At the DFT (PBEsol) level, MgMo2Rh3 (P4/mmm) (remark: without LO-TO splitting) shows a top optical phonon of 291 cm⁻¹.

According to r2SCAN+D3(BJ), trigonal elemental selenium (remark: without LO-TO splitting) has a top optical phonon of 234 cm⁻¹. In the lab, it shows a highest zone-centre phonon of 233 cm⁻¹ (trigonal, vibrational spectroscopy).

According to r2SCAN meta-GGA, SnSi4 (C2/m) (remark: without LO-TO splitting) has a top optical phonon of 494 cm⁻¹.

At the MACE-MPA-0 (machine-learned potential) level, trigonal lithium yttrium silver phosphide LiYAg2P2 (P-3m1) (remark: without LO-TO splitting) shows a top optical phonon of 317 cm⁻¹.

According to HSE06 hybrid DFT, trigonal Pd-Ga compound Pd2Ga3 (P-3m1) (remark: without LO-TO splitting) has a top optical phonon of 214 cm⁻¹.

At the DFT (PBEsol) level, monoclinic Al2Ag2Se3S (Cm) (external pressure of 2 GPa) (remark: without LO-TO splitting) shows a top optical phonon of 390 cm⁻¹.

According to r2SCAN meta-GGA, orthorhombic strontium tantalum nitride Sr3TaN3 (Cmcm) (remark: without LO-TO splitting) has a top optical phonon of 780 cm⁻¹.

According to DFT (PBEsol), tetragonal calcium nickel gallium silicide CaNi2GaSi (I4mm) (remark: without LO-TO splitting) has a top optical phonon of 376 cm⁻¹.